* ThO (thorium(II) oxide) (space group Fm-3m): r2SCAN meta-GGA heat of formation -2.81 eV/atom
* (0 0 1)-oriented PdPt2Ag12Au21 surface (space group Pmmm): RPBE RPBE Ead(CO) -0.20 eV, RPBE Ead(COOH) -0.08 eV, CO adsorption energy minus COOH adsorption energy using the RPBE functional -0.12 eV
* LiInSn2N4 (space group I-42m): HSE06 hybrid DFT net magnetic moment μ 0.00 μB per atom
* (1 1 1)-oriented ScNi4Ge2 surface (space group P42/mnm), spin-paired calculation: r2SCAN meta-GGA surface energy per unit area 1.81 J/m²
* rutile MgF2 (space group P42/mnm): EOM-CCSD mean F-center absorption energy (EOM-CCSD) 5.67 eV, position of the lowest-energy component of the F-center band from equation-of-motion CCSD 5.48 eV, F-band splitting from EOM-CCSD 0.38 eV
* MnP-type tungsten monophosphide: HSE06 hybrid DFT volume 14.3 A^3/atom [measured: volume = 14.39 Å³/atom (diffraction)]
* Zr12TlPbC6Te4 (space group P-6): r2SCAN meta-GGA net magnetic moment μ 0.00 μB per atom
* WBSe3 (space group R3m): HSE06+D3 volume 17.6 A^3/atom
* MnScTi2O6 (space group R3): r2SCAN meta-GGA rigidity modulus 77 GPa, modulus of elasticity 204 GPa
* Ba2TeCl2 (space group I4/mmm): r2SCAN+rVV10 net magnetic moment μ 0.00 μB per atom
* ZnGaZrN3 (space group P63mc): HSE06 hybrid DFT heat of formation -0.85 eV/atom
* Sr2Mg2CuAs3 (space group P63/mmc): r2SCAN+rVV10 net magnetic moment μ 0.00 μB per atom
* Na2Ti4O9 (sodium tetratitanate) (space group C2/m): DFT (PBEsol) bulk modulus K 127 GPa
* IrPt3Sn4 (space group P-3m1): r2SCAN meta-GGA density ρ 12.95 g/cm3, energy above the convex hull of competing phases -1 meV atom⁻¹, atomization energy per atom 5.18 eV/atom, density of states at the Fermi level 0.36 per eV per atom
* BaV2O5(SeO3) (space group Pnma): r2SCAN meta-GGA density ρ 4.36 g/cm3, energy above the convex hull of competing phases -7 meV atom⁻¹, atomization energy per atom 5.38 eV/atom
* cubic stannic oxide (space group Pa-3): r2SCAN meta-GGA heat of formation -1.77 eV/atom [measured: SnO2 (P42/mnm): formation enthalpy = -580.8 kJ/mol, or -2.0066 eV/atom (298 K, combustion calorimetry)]